Simulation summary

According to B3LYP, CaMg2Bi2 (P-3m1, No. 164) (under uniaxial strain of -4.5% in the [11-20] direction, other dimensions fixed) has a computed bandgap energy of 1.66 eV.

At the GGA-PBEsol level, WAl2B2 (Imm2, No. 44) (in the unit cell of CrAl2B2) shows a computed bandgap energy of 0.00 eV.

At the DFT-LDA level, RuCu3 (Fm-3m, No. 225) shows a computed bandgap energy of 0.00 eV.

When unstrained BaTiO3 (Pm-3m) is measured, the band gap is 3.41 eV (thermal gap from high-temperature equilibrium conductivity (above 600 C), conductivity minimum vs PO2). At the GGA-PBE level, cubic BaTiO3 (Pm-3m, No. 221) (-3% biaxial strain parallel to (110)) shows a computed bandgap energy of 1.74 eV.

Measurements on MgSnO3 (phase not stated) find an optical gap of 3.38 eV (film, direct allowed, spray-deposited from 1:1 Mg:Sn solution, annealed at 500 C, Tauc plot). According to HSE06@PBE, ilmenite MgSnO3 has a computed bandgap energy of 4.42 eV.

According to GGA-PBEsol, a 2D slab of GeO has a computed bandgap energy of 2.69 eV.

According to optB88-vdW, Ti2Cl3I3 (Amm2, No. 38) (under uniaxial strain of +1% in the [100] direction, other dimensions fixed) has a computed bandgap energy of 0.00 eV.

At the WC level, ScAlN2 (P3m1, No. 156) shows a computed bandgap energy of 2.83 eV.

According to GGA-PBE, Ta2VSi6 (C222, No. 21) (-1.5% biaxial strain parallel to (001)) has a computed bandgap energy of 0.00 eV.

According to HSE06@PBE, GaY2BN4 (Pmm2) has a computed bandgap energy of 1.27 eV.

At the PBE0@PBE level, zincblende SnC shows a computed bandgap energy of 2.11 eV.

Measurements on Pb0.5Sr0.5TiO3 (alloy) find an optical gap of 3.55 eV (film). According to GGA-PBE, PbSrTi2O6 (P4mm) (on the lattice of BaSrTi2O6) has a computed bandgap energy of 1.77 eV.

At the revPBE+D3(BJ) level, a 2D slab of Bi3SbTe6 (uniaxially strained by -2.4% along a shortest lattice vector) shows a computed bandgap energy of 0.92 eV.

According to r²SCAN, Rb4TiPtF12 (P-3m1, No. 164) has a computed bandgap energy of 3.29 eV.

According to GGA-PBEsol, a sheet of MoTe2 has a computed bandgap energy of 1.19 eV.

At the HSE06@PBE level, Zr3Si3N8 (C2) (at 12 GPa) shows a computed bandgap energy of 2.74 eV.

At the r2SCAN+D3(BJ) level, In3Al4P4As3 (R3m) shows a computed bandgap energy of 1.24 eV.

According to SCAN, Ni2Pd (P-3m1, No. 164) has a computed bandgap energy of 0.00 eV.

When CaZn2Sb2 (P-3m1) is measured, the band gap is 0.26 eV (polycrystal, thermal gap from the Seebeck maximum). At the DFT-LDA level, CaZn2Sb2 (P-3m1, No. 164) shows a computed bandgap energy of 0.00 eV.

According to optB88-vdW, In8WSSe6 (P3m1) (at 0.5 GPa) has a computed bandgap energy of 0.00 eV.

According to HSE, Sn2HfTiO6 (P4/mmm, No. 123) has a computed bandgap energy of 2.18 eV.

According to GFN1-xTB (tight binding), W3ReS4Se4 (P3m1) (-2% biaxial strain in the (0001) plane) has a computed bandgap energy of 0.00 eV.

According to GGA-PBE, ZnPbPAs (R3m, No. 160) (in the unit cell of ZnSnPAs) has a computed bandgap energy of 0.00 eV.

According to HSE06@PBE, a 2D slab of ZrSe2 (ε_yy = +6%, other strain components zero, y in-plane and ⊥ shortest lattice vector) has a computed bandgap energy of 1.40 eV.

According to HSE06@PBE, Sr2SnGeF8 (P4mm, No. 99) (in the unit cell of Ba2SnGeF8) has a computed bandgap energy of 4.88 eV.

According to HSE, ScGaN2 (P4/mmm, No. 123) has a computed bandgap energy of 0.67 eV.

Experiment gives unstrained RuAs2 (Pnnm) an optical gap of 0.8 eV (300 K, direct, approximate). At the GW (G₀W₀@PBE) level, marcasite-type RuAs2 (Pnnm) (+2.4% biaxial strain in the (001) plane, other dimensions held) shows a computed bandgap energy of 0.71 eV.

According to optB88-vdW, Mo3ReS8 (P-6m2, No. 187) (under 0.5 GPa pressure) has a computed bandgap energy of 0.00 eV.

According to rSCAN, O2-LiCoO2 (P6_3mc, No. 186) (-2.25% (0001) biaxial strain, out-of-plane dimension fixed) has a computed bandgap energy of 1.96 eV.

As measured, MoC (NaCl type, Fm-3m) has a band gap of 0 eV (a metal, no gap). At the optB88-vdW level, MoC (P6_3/mmc, No. 194) shows a computed bandgap energy of 0.00 eV.

At the HSE06@PBE level, Al4TeSeS2 (P3m1, No. 156) (under 1.5 GPa pressure) shows a computed bandgap energy of 1.03 eV.

According to DFT-LDA, ScInAlN3 (Imm2, No. 44) (under uniaxial strain of -1.5% in the [100] direction, other dimensions fixed) has a computed bandgap energy of 1.65 eV.